DFT results

Within BLYP, NbTa3 (space group Immm) (at 8 GPa) (remark: without LO-TO splitting) is found to have a highest Γ-point phonon frequency of 186 cm⁻¹.
Cs2AlF5 (space group P4/mmm) was studied in MS0, where its enthalpy of formation equals -3.30 eV/atom.
Within GGA-PBEsol, AlN (under +2.25% shear between [0001] and [1-100]) (remark: without LO-TO splitting) is found to have a highest Γ-point phonon frequency of 715 cm⁻¹. As measured, AlN (F-43m) has a highest zone-centre phonon of 646 cm⁻¹ (film, infrared spectroscopic ellipsometry).
Within GGA-PBEsol, AuCd5 (space group P-62m) is found to have a mean atomic volume of 19.5 A^3/atom.
Within LDA, ZrAuSn2 (space group P4/mmm) is found to have a density of electronic states g(E) within roughly 0.2 eV on either side of the Fermi level of 0.491 states/eV per atom and an average Fermi velocity of 5.518 10⁵ m/s.
Ag2SeI4 (space group I4/m) was studied in HSE, where its theoretical band gap equals 2.36 eV.
Within optPBE-vdW, InGaNAs (space group Pmn2_1) is found to have an enthalpy of formation of -0.11 eV/atom.
Mg3Te2S (space group Cc) (-1.5% biaxial strain in the (001) plane) was studied in r²SCAN (remark: without LO-TO splitting), where its highest Γ-point phonon frequency equals 327 cm⁻¹.